Computed values

formula	symmetry	system	method	result	experiment
trigonal SrCa₃Al₃Si₅	P3m1	-	r²SCAN	enthalpy of formation -0.43 eV atom⁻¹	-
monoclinic CsHgScSe₃	P2₁/m	-	HSEsol	net magnetization 0.00 μ_B/atom	-
hexagonal Ga	P6₃/mmc	-	r²SCAN	volume 17.9 Å3/atom	Ga (Cmcm): volume = 18.68 Å³/atom (257 K, diffraction)
monoclinic Tl₂SiTe₄	P2₁/c	(210)-oriented surface	r²SCAN+rVV10	E_surf 0.24 J m-2	-